Simulation summary

compound	space group	case	measured	functional	remark	result
BiSbSeTe2	No. 8	-3% biaxial strain in the (001) plane	-	PBE+D3(BJ)	-	energy difference ΔE with respect to the unstrained lattice 11.16 meV atom⁻¹; average in-plane stress (σ_xx + σ_yy)/2 (tensile > 0) -1.968 GPa
Sc	Fm-3m	-	Sc (α, close-packed hexagonal, P63/mmc): bulk modulus = 56.6 GPa (300 K)	GGA-PBEsol	-	compression modulus 54 GPa
Cr2O7Rb2	No. 15	+3% uniaxial strain along [010], other dimensions held	-	PW91	-	calculated smallest direct gap 2.786 eV
BaPbZr2O6	Cm	-	-	DFT-LDA	-	atomic volume 14.2 A^3/atom
WTeO3Se3	Cmm2	at 1 GPa	-	PET-OMAD-S (machine-learned potential)	-	atomic volume 25.5 A^3/atom
Rb4KNaAu2O2	P4/mmm	-4.5% biaxial strain in the (001) plane	-	GGA-PBEsol	-	energy difference ΔE with respect to the unstrained lattice 20.13 meV atom⁻¹; average in-plane stress (σ_xx + σ_yy)/2 (tensile > 0) -2.581 GPa
ReS4W	No. 187	-	-	GGA-PBEsol	-	DOS within ~0.2 eV of E_F 0.582 states/eV per atom
As3Cd2K5	No. 139	-	-	HSE06 hybrid DFT	-	calculated smallest direct gap 0.196 eV
β-Li3O4P	-	-	volume = 9.72 Å³/atom (diffraction)	MACE-MPA-0 (machine-learned potential)	-	atomic volume 10.2 A^3/atom
Al8Ru4Y	No. 139	-	-	GGA-PBEsol	-	DOS within ~0.4 eV of E_F 0.717 states/eV per atom
FeNi	No. 221	at 5 GPa	-	GGA-PBE	without LO-TO splitting	ω_max(Γ) 221 cm-1
N5Sc3Y2	No. 166	-3% uniaxial strain along [0001]	-	GGA-PBEsol	-	energy difference ΔE with respect to the unstrained lattice 12.49 meV atom⁻¹; uniaxial stress (+ tensile, − compressive) -10.42 GPa